DFT results

HSEsol predicts that Y6MoO12 (#148) (+3% uniaxial strain along [11-20]) has a calculated bandgap of 3.61 eV. WC predicts that ordered Sr0.5Ca0.5O2 (#5) has a calculated bandgap of 2.85 eV. SevenNet-l3i5 (machine-learned potential) predicts that ordered Ti0.5Zr0.5In0.5Ga0.5 (#99) (remark: doubtful: it relaxed to a cell whose proportions differ from the given one's by over 8%) has an isotropic shear modulus μ (Hill approximation) of 18.70 GPa, a VRH-averaged elastic modulus E of 52.70 GPa, a C11 of 119.5 GPa, a C12 of 80.72 GPa, a C13 of 91.74 GPa and a C33 of 100.4 GPa. rev-vdW-DF2 gives Ti2Pt2GePb (#160) a calculated smallest direct gap of 1.027 eV. PET-OMat-S (machine-learned potential) gives Y2AlN3 (Immm) (+1.6% biaxial strain in the (010) plane) an E_strain of 6.658 meV per atom and a mean in-plane stress (negative in compression) of 4.924 GPa. DFT-PBEsol predicts that K2CdBr2Cl2 (#12) (-1.5% biaxial strain in the (001) plane) (remark: without LO-TO splitting) has a highest optical phonon frequency at Γ of 226 1/cm. HSE06+D3(BJ) predicts that Hf2Sn3S10 (#164) has a calculated bandgap of 1.73 eV. DFT-PBEsol gives NbVC (#122) a formation energy from the elements of -0.45 eV atom⁻¹. PET-OMat-S (machine-learned potential) predicts that ordered ScAl0.5Ga0.5 (#225) has a V/N of 19.2 Å^3/atom. DFT-PBEsol predicts that ordered MnAlSi0.25Ge0.75 (#107) has a density of states within about 0.4 eV of the Fermi energy of 0.538 states/eV per atom, a degree of spin polarisation around EF of -42.40 %, an isotropic shear modulus μ (Hill approximation) of 68.00 GPa, a VRH-averaged elastic modulus E of 175.8 GPa, a highest zone-center phonon frequency of the computed cell of 381.6 1/cm and a highest spin moment of any atom of 1.664 μ_B. DFT-r2SCAN gives In4AlSb5 (I-4m2) a mass per unit volume of 5.353 g cm⁻³, a ⟨dNN⟩ of 2.792 Å, a unit-cell parameter a of 4.583 Å, a c lattice constant of 32.35 Å and an average nearest-neighbor distance at the 4-coordinate Sb site of 2.806 Å. PET-OMat-S (machine-learned potential) predicts that ordered PbSnS0.5Se1.5 (#25) has a min. optical phonon freq. at Γ (imag. as negative) of -90.48 1/cm. SevenNet-0 (machine-learned potential) gives Sr2IrGe (#160) a C44 of 0.69 GPa and a Poisson's ratio νH in the Hill approximation of 0.378. r2SCAN+D3(BJ) gives GeSbSe3 (#148) (-0.5% uniaxial strain along [1-100]) a calculated bandgap of 0.37 eV. WC predicts that SrAl2Si2O8 (strontium aluminosilicate) (#147) (remark: doubtful: it includes the strain energy of another functional's geometry) has a formation energy from the elements of -3.00 eV atom⁻¹. DFT-r2SCAN gives TiSiC2 (P63mc) (-3% biaxial strain in the (10-10) plane) a c lattice constant of 10.06 Å, a mass per unit volume of 3.692 g cm⁻³, a ⟨dNN⟩ of 1.887 Å, a min. Si–1NN distance of 1.846 Å, a maximum distance from Si to its first-shell neighbors of 1.951 Å and a strain perpendicular to the (10-10) plane of 2.164 %. optB86b-vdW+U gives MoTlOCl4 (C2) (+1.5% biaxial strain in the (100) plane, other dimensions held) a highest spin moment of any atom of 0.937 μ_B. DFT-PBEsol gives ordered Sc0.25In0.5Al0.25N (#160) an isotropic shear modulus μ (Hill approximation) of 118.6 GPa, a VRH-averaged elastic modulus E of 298.1 GPa, a C11 of 379.9 GPa, a C12 of 132.8 GPa and a C13 of 99.64 GPa. DFT-r2SCAN gives MoPt2 (#71) (-2% uniaxial strain along [010]) a V/N of 15.0 Å^3/atom. Experiment gives unstrained MoPt2 (Immm) a volume of 15.06 Å³/atom (diffraction). DFT-PBEsol gives HfSi3CGe3 (#160) a V/N of 19.5 Å^3/atom. DFT-r2SCAN gives Mg6NiPtPd4 (#139) (+1.6% uniaxial strain along [001]) (remark: without LO-TO splitting) a highest optical phonon frequency at Γ of 329 1/cm. DD-r2SCANH predicts that ordered In0.25Ga0.75N (#38) (+1% biaxial strain in the (001) plane) has a calculated smallest direct gap of 2.005 eV. Measurements on In0.25Ga0.75N (alloy, P63mc) find a band gap of 2.55 eV (film, 105 nm, 295 K, optical transmission). DFT-r2SCAN gives ordered In0.6Al0.4P0.8Sb0.2 (#160) (+1.5% biaxial strain in the (0001) plane) a strain perpendicular to the (0001) plane of -0.788 %. DFT-HSE06 predicts that L12 TaRh3 (-2.4% uniaxial strain along [001]) (remark: without LO-TO splitting) has a highest optical phonon frequency at Γ of 254 1/cm.